DFT results

crystal, space group, system, method, remark, theoretical energy band gap [eV], expt.
hexagonal LuHI2, No. 194, -, rev-vdW-DF2+SOC, -, 2.54, -
cubic Mn2FeAs, No. 216, -, HSE06, doubtful, 0.00, -
tetragonal Hf4TaC5, No. 87, -, HSE06, -, 0.00, -
Ni3CuAl2, P3m1, "+2.4% biaxial strain in the (11-20) plane, other dimensions held", HSE06, -, 0.00, -
tetragonal NbW2Re4, No. 107, -, HSE06, -, 0.00, -
Cd2SeTe, P3m1, +1% biaxial strain in the (11-20) plane, r2SCAN, -, 0.52, -
tetragonal Mg2CuAlSe4, No. 121, -, PBEsol, -, 1.38, -
monoclinic Cu8AgAu, No. 10, -, HSE06, -, 0.00, -
cubic perovskite SrNbO3, Pm-3m, at 10 GPa, optB86b-vdW, -, 0.00, -
Pb3MgSe4, R-3m, -, PBEsol, -, 0.19, -
monoclinic InAl3BAs5, No. 8, -, r2SCANh, -, 1.44, -
cubic Ba3SiO, No. 221, -, LDA, -, 0.00, "Ba3SiO (orthorhombic inverse perovskite, Pnma): band gap = 0.62 eV (ceramic, 300 K, diffuse reflectance)"
triclinic C26H12F6P2S4, No. 2, -, HSE06+D3(BJ), -, 1.68, -
Mn4N, Pm-3m, -1.6% uniaxial strain along [111], HSE06, -, 0.00, -
rhombohedral SrCaS2O8, No. 148, under uniaxial strain of -1.6% in the [0001] direction, HSE12, -, 8.66, -
tetragonal CaSn2Cd3O6, No. 99, -, LDA, -, 0.00, -
LiS, P63/mmc, +1.5% biaxial strain in the (0001) plane, HSE06, -, 2.35, -
tetragonal Rh5Au, No. 123, fixed Rh5Ni cell, LDA, -, 0.00, -
monoclinic CuSnGeO5, No. 15, fixed CdSnGeO5 cell, r2SCAN, -, 0.74, -
tetragonal TiCo5Ge4, No. 123, -, PBEsol, -, 0.00, -
Al7N5P2, R3m, -, PBEsol, -, 0.00, -
N, Cmcm, at 4.5 GPa, GW (G0W0@HSE06), -, 12.40, "N2 (Pa-3): optical gap = 8.5 eV (film, 6 K, VUV absorption)"
NbIrGa5, P4/mmm, -, rev-vdW-DF2, -, 0.00, -
monoclinic SrYLuF8, No. 15, -, HSE06, -, 9.35, -
tetragonal yttrium fluorosulfide, No. 129, fixed NdSF cell, HSE06, -, 2.45, -
Pb5GeO8, P-1, -, r2SCAN+rVV10, -, 2.63, -
tetragonal Sn2SSe, No. 115, -, HSE12s, -, 0.00, -
trigonal PbCd2S3, No. 156, -, DD-PBE0, -, 2.29, -
tetragonal Ca2NiO3Br, No. 129, -, r2SCAN+D3(BJ), -, 0.00, -
Heusler TiFe2Ga, -, under biaxial strain of -1.5% in the (001) plane, PBEsol, -, 0.00, -
cubic Pd7Ge, No. 225, -, WC, -, 0.00, -
orthorhombic Ga3AlN3P, No. 46, -, HSE06, -, 0.21, -